CuGaSeS (I212121) / HSE06 / calculated electronic band gap 1.80 eV [experiment: CuGaSeS (I-42d): optical gap = 1.92 eV (temperature not clearly stated, probably 77 K, absorption)]
Hf₇N₈ (P1̄) / r2SCAN / magnetic moment 0.00 μB/atom
ordered Hg₀.₄Cd₀.₄Zn₀.₂Te (Cm), (510) surface plane / r2SCAN+rVV10 / surface formation energy 0.33 J m-2
calcium cyanate (R3c) / r2SCAN / atomic volume 11.0 A^3/atom
NaSrAs (P-62m) / AFQMC on cohesion (with the RPA's size correction) / AFQMC cohesive energy 2.90 eV per atom / relative correlation contribution to the cohesive energy 41 %
Pd3Au7 (C2/m), (310) surface / r2SCAN / surface formation energy 1.23 J m-2
CsPrZnTe₃ (Cmcm) / HSE06+D3 / atomic volume 35.5 A^3/atom [experiment: volume = 37.15 Å³/atom (153 K, diffraction)]
beta-MgMoO4 (C2/m) / r2SCAN+U / atomic volume 13.4 A^3/atom [experiment: volume = 13.23 Å³/atom (293 K, diffraction)]
Ti4CN (P21/c), (11-1) surface / r2SCAN / surface formation energy 2.64 J m-2
ZrCuSiAs (P4/nmm) / r2SCAN / E_form -0.68 eV per atom
arsenopyrite-type FeSbS / r2SCAN+rVV10 / magnetic moment 0.00 μB/atom
ZnFeRhO₄ (Imma), (101) surface plane / r2SCAN+U / surface formation energy 1.44 J m-2
hexagonal UPt₃ / r2SCAN / E_form -0.88 eV per atom
WMn₃B₄ (Pm) / r2SCAN / maximum on-site magnetic moment 2.54 Bohr magnetons / μ_0M_s 1.15 T / absolute DOS spin polarization at EF 9 % / magnetic energy difference ΔE = E_other − EFM (lowest-energy other order) 75 meV per magnetic atom
ThHg₂Sn (Fm3̄m), (111) surface plane / r2SCAN / WF 4.17 eV
LaPt8PbB2 (P6/mmm) / r2SCAN / magnetic moment 0.00 μB/atom
NaCr₂S₄ (P2/m), (112̄) surface plane / r2SCAN / surface formation energy 0.40 J m-2
Be4Te3Se (P-4m2) / r2SCAN / atomic volume 21.2 A^3/atom
ZnBe₃Se₄ (P4̄3m) / G₀W₀@r2SCAN / calculated difference between the direct and fundamental G0W0 band gaps without excitonic effects 0.00 eV
Rb₂LiNbS₄ (Fddd) / GW (G₀W₀@HSE06) / calculated electronic band gap 4.41 eV
NaPd₃H₂ (Cmmm) / LDA / mass density 8.83 g/cc / energy above the convex hull of competing phases -18 meV/atom / electronic DOS g(EF) 0.27 per eV per atom
Cs₂AsTe₃ (P2₁/c) / HSE06 / calculated Eg^dir 1.62 eV / mass density 4.47 g/cc / energy above the convex hull of competing phases 2 meV/atom
thortveitite-type cobalt(II) pyrophosphate / a test of r2SCAN+U+rVV10's magnetic order (no splitting calculated) (remark: not an altermagnet) / mean AM spin splitting at the HSE06 level 0.000 eV
TaNb2O6 (P42/mnm) / r2SCAN / E_form -2.81 eV per atom